First-principles data

At the HSE06 level, IrPTe in #29 shows a calculated lowest direct band-gap energy E_dir of 2.097 eV.
According to HSE06+D3(BJ), AlSiS in #166 (at 2 GPa) has a calculated lowest direct band-gap energy E_dir of 2.377 eV.
At the HSE06+D3(BJ) level, tetradymite-type Bi2Te2Se in R-3m (+3.6% shear strain between [11-20] and [1-100]) shows a calculated lowest direct band-gap energy E_dir of 0.301 eV, an E_strained − E_unstrained of 4.309 meV per atom and a stress in shear of 1.250 GPa. Measurements on Bi2Te2Se (R-3m) find a band gap of 0.3 eV (n-type).
According to HSE06, InPO₄ (indium phosphate) in #65 (+1.8% shear strain between [010] and [100]) has a calculated lowest direct band-gap energy E_dir of 3.137 eV, an E_strained − E_unstrained of 0.509 meV per atom and a stress in shear of 0.906 GPa.
At the DD-r2SCANH level, α-AgGaO2 in R-3m (-2% biaxial strain in the (0001) plane) shows a calculated lowest direct band-gap energy E_dir of 3.611 eV. In the lab, unstrained AgGaO2 (Pna21) shows a band gap of 2.19 eV (powder).
According to rev-vdW-DF2, Li₄Rb₂KCsTe₄ in #107 (+1.5% biaxial strain in the (001) plane, other dimensions held) has a calculated lowest direct band-gap energy E_dir of 2.117 eV.
According to OFR2, Zn2SnSe4 in I-4 (at 3 GPa) has a calculated lowest direct band-gap energy E_dir of 1.055 eV.
At the r2SCAN level, CsAuF₆ (cesium hexafluoroaurate) in #166 shows a calculated lowest direct band-gap energy E_dir of 2.913 eV.
At the AM05 level, Ag₂RbFrTe₂ in #164 (at 3 GPa) shows a calculated lowest direct band-gap energy E_dir of 0.621 eV.
According to DD-RSH-CAM, Rb2ZnGeSe4 in I-42m has a calculated lowest direct band-gap energy E_dir of 3.852 eV.
At the B1WC level, AlN (aluminum nitride) in #225 (-2% biaxial strain in the (110) plane) shows a calculated lowest direct band-gap energy E_dir of 7.523 eV. Measurements on AlN (F-43m) find a smallest direct gap of 5.93 eV (film, spectroscopic ellipsometry).
According to HSE06, Al₃GaBP₅ in #160 has a calculated lowest direct band-gap energy E_dir of 1.660 eV and a hole eff. mass (directional harmonic avg.) of 0.336 m0.
At the evGW@r2SCAN level, InPS₃Se in #1 (-3% uniaxial strain along [001]) shows a calculated lowest direct band-gap energy E_dir of 4.009 eV.
At the HSE06 level, SnMg₄Se₂Te₃ in #160 (+2% biaxial strain in the (0001) plane) shows a calculated lowest direct band-gap energy E_dir of 1.397 eV.
According to MS0, Lu₄PbBaO₈ in #38 (+3% biaxial strain in the (001) plane) has a calculated lowest direct band-gap energy E_dir of 3.153 eV.
According to rSCAN, TlY₂RbS₄ in #187 has a calculated lowest direct band-gap energy E_dir of 3.137 eV.